YLuTaAsO₈ in I4̄m2
functional: LDA+U
volume: 13.2 Å³/atom

AgYS₂ (silver yttrium sulfide) in I4₁/amd
functional: optB88-vdW
volume: 22.2 Å³/atom

Hf-Ni compound Hf₅Ni₃ in P4/mmm
functional: SevenNet-0 (machine-learned potential)
volume: 17.6 Å³/atom

LaCoGe₃ (lanthanum cobalt germanide) in I4mm
functional: hybrid DFT (HSE06)
volume: 18.3 Å³/atom
lab value: volume 18.67 Å³/atom (diffraction)

ordered In₂Si₀.₅Ge₀.₅STe₂ in Amm2, pressurized to 1 GPa
functional: PET-MAD-S 1.6 (machine-learned potential)
volume: 25.9 Å³/atom

ordered Al₀.₇₅In₀.₂₅Se in Pm3̄m, -0.8% [110] uniaxial strain
functional: DFT-PBEsol
volume: 21.0 Å³/atom

Ba₂Pb₂SbSe₂Br in I4/mmm
functional: HISS
volume: 35.7 Å³/atom

BeHg₃Te₄ (beryllium mercury telluride) in I4̄2m
functional: PET-OMat-S (machine-learned potential)
volume: 32.7 Å³/atom

Ga₅N₂As₃ in R3m
functional: HISS
volume: 17.6 Å³/atom

Cd3Hg2SeTe4 in R3m
functional: DFT (LDA)
volume: 31.5 Å³/atom

α-TiPt, +4.5% [001] uniaxial strain
functional: vdW-DF3-opt1
volume: 15.6 Å³/atom
lab value: unstrained TiPt (Pm-3m): volume 16.26 Å³/atom (diffraction)

Ca-Cu-Al compound CaCuAl in I4/mmm
functional: DFT (LDA)
volume: 20.3 Å³/atom